According to DFT (PBEsol), MnSiN<sub>2</sub> [Pna2<sub>1</sub>] (+3.6% biaxial strain in (001), no Poisson relaxation) has a magnetic moment per atom of 0.0 μB/atom.
According to rev-vdW-DF2, GeSe<sub>2</sub> [P6<sub>3</sub>/mmc] has a density of states within about 0.2 eV of the Fermi energy of 0.516 states/eV per atom and a relative total energy (Fdd2 phase taken as zero) of 234.8 meV atom⁻¹.
At the DFT (PBEsol) level, LaAlSc<sub>2</sub>O<sub>6</sub> [R32] shows a volume per atom of 12 Å³/atom.
At the DFT (PBEsol) level, Ta<sub>4</sub>Co<sub>7</sub>Ge<sub>6</sub> [Im-3m] shows a volume per atom of 13 Å³/atom.
According to PET-OMat-S (machine-learned potential), In<sub>2</sub>GaAlSb<sub>4</sub> [P1] has a B<sub>0</sub> of 40 GPa.
At the HSE06@PBE level, Li2TaNbO6 [R-3] (+4.5% uniaxial strain along [0001]) shows a calculated smallest valence-to-conduction band gap at the same k-point of 4.688 eV.
At the r2SCAN meta-GGA level, SnGe<sub>3</sub>Se<sub>4</sub> [Pm] (uniaxial [100] strain of -1%) (remark: doubtful) shows a hole conductivity effective mass (directional harmonic mean) of 0.371 m₀.
At the DFT (PBE) level, cubic perovskite CsCaCl<sub>3</sub> (-1.5% isotropic strain within the (110) plane) shows a lowest optical phonon frequency at Γ (imaginary shown as negative) of 40.15 cm⁻¹.
At the r2SCAN meta-GGA level, SD-Li<sub>2</sub>PNO<sub>2</sub> (+3% isotropic strain within the (010) plane) shows an average electron effective mass of 0.57 m₀.
At the r2SCAN meta-GGA level, TaW<sub>3</sub>Ag [Cm] (uniaxial [001] strain of -2%) shows a maximum first-shell Ag–neighbour separation r<sub>max</sub> of 3.233 Å and a strain averaged over the two transverse directions of 0.564 %.
Measurements on SnTe (Fm-3m) find a volume of 31.11 Å³/atom (diffraction). At the DFT (PBEsol) level, rock-salt SnTe [Fm-3m] shows a volume per atom of 31 Å³/atom.
According to PW91, a free-standing 2D crystal of WS<sub>2</sub> (+2% in-plane uniaxial strain perpendicular to the shortest lattice vector) has a strain energy of 4.580 meV atom⁻¹ and a uniaxial stress as force per unit width (positive for tension) of 2.588 N/m.
At the SevenNet-0 (machine-learned potential) level, MgHfO<sub>3</sub> [Cmce] shows an E<sub>form</sub> of -3.2 eV/atom.
Experimentally, MoTe2 (P63/mmc) has a volume of 24.96 Å³/atom (diffraction). At the rVV10 level, 2H-MoTe2 [P63/mmc] shows a volume per atom of 27 Å³/atom.
According to DFT (PBEsol), LiInTe<sub>2</sub> [R3m] (+2% isotropic strain within the (0001) plane) has a volume per atom of 33 Å³/atom.
In the lab, unstrained AgO4I (I41/a) shows a band gap of 1.69 eV (direct). According to HSE06@PBE, AgO4I [I-42m] (+2.4% biaxial strain in the (001) plane) has a calculated electronic band gap of 1.9 eV.
Experimentally, CdSb (Pbca) has a volume of 28.46 Å³/atom (diffraction). According to DFT-LDA, CdSb [Fm-3m] has a volume per atom of 25 Å³/atom.
At the DFT (PBE) level, Na<sub>2</sub>TaNbO<sub>6</sub> [P4/mmm] shows a lowest optical phonon frequency at Γ (imaginary shown as negative) of -175.5 cm⁻¹, a one-third of the trace of the high-frequency dielectric tensor of 5.690, a static refractive index n(0) averaged over directions of 2.385 and a birefringence Δn (n<sub>e</sub> − n<sub>o</sub>) of -0.006.
At the DFT (PBE) level, GeSi<sub>5</sub>N<sub>8</sub> [Pm] (uniaxial [010] strain of -1%) shows a maximum first-shell Ge–neighbour separation r<sub>max</sub> of 1.845 Å and a strain averaged over the two transverse directions of 0.181 %.
According to mBJ, ZnGeTi<sub>2</sub>O<sub>6</sub> [R3] (-1% isotropic strain within the (0001) plane) (remark: doubtful) has an average electron effective mass of 3.27 m₀.
When MgSiP2 (I-42d) is measured, the band gap is 2.34 eV (chalcopyrite, UV-vis-NIR transmittance). At the HSE06@PBE level, chalcopyrite MgSiP<sub>2</sub> [I-42d] shows a calculated smallest valence-to-conduction band gap at the same k-point of 2.033 eV.
In experiments on Be (P63/mmc), the volume is 8.11 Å³/atom (diffraction). At the r2SCAN meta-GGA level, Be [P63/mmc] shows a volume per atom of 8 Å³/atom.
At the DFT (PBEsol) level, ScZnAlO<sub>4</sub> [R3m] shows a length of lattice vector a of 3.250 Å, a lattice parameter c of 26.02 Å, a mass density of 4.213 g cm⁻³ and an average distance from each atom to its closest neighbor of 1.971 Å.
According to PET-MAD-S 1.6 (machine-learned potential), KTe<sub>2</sub>Se<sub>6</sub> [R-3m] has a volume per atom of 34 Å³/atom.